DFT results

Formula, Space group, Case, Theory, Average volume per atom [Å³ per atom], lab value
BaKAs, "F-43m, #216", -, PET-MAD-S 1.6+D3(BJ) (machine-learned potential), 38.9, -
Cd4Hg2S3Se3, "P3m1, #156", -, Stillinger-Weber (force field), 26.3, -
orpiment (As2S3), -, -, r²SCAN+D3(BJ), 23.5, volume = 23.14 Å³/atom (diffraction)
C10H4Cl2N4S4, P21/c, -, PET-OMat-S+D3(BJ) (machine-learned potential), 13.9, "volume = 14.43 Å³/atom (293 K, diffraction)"
Sc3Rh2Pt, P4/mmm, -, r²SCAN+SOC, 16.9, -
C4H6Cl10Si4, "P-1, #2", under 4 GPa, rVV10, 15.4, "C4H6Cl10Si4 (P-1) at ambient pressure: volume = 18.94 Å³/atom (293 K, diffraction)"
La2NiCdO6, R3, R3 order with 71% unlike pairs, PET-MAD-S 1.6+D3(BJ) (machine-learned potential), 13.2, -
AlYZn2, Fm-3m, -, PET-OMAD-S (machine-learned potential), 17.8, -
HgPbSeTe, "P3m1, #156", -, PET-OMAD-S (machine-learned potential), 35.9, -
Ag4SeO5, "I4/m, #87", -, SG4, 12.4, -
Nb4Ti3N7, "R-3m, #166", under 3 GPa, PET-OMat-S (machine-learned potential), 10.3, -
AgNaSc2Te4, "Ima2, #46", -, DFT (PBEsol), 26.6, -
ZrSrO3, "Cmcm, #63", -, DFT (PBEsol), 13.7, ZrSrO3 (Pnma): volume = 13.79 Å³/atom (diffraction)
Al6Ag2NiIr, "Amm2, #38", -, DFT (PBEsol), 14.6, -
HgSn3TeSe3, Amm2, -, PET-MAD-S 1.6 (machine-learned potential), 28.0, -
CaLa2HfO6, P-6m2, -, r2SCAN meta-GGA, 16.1, -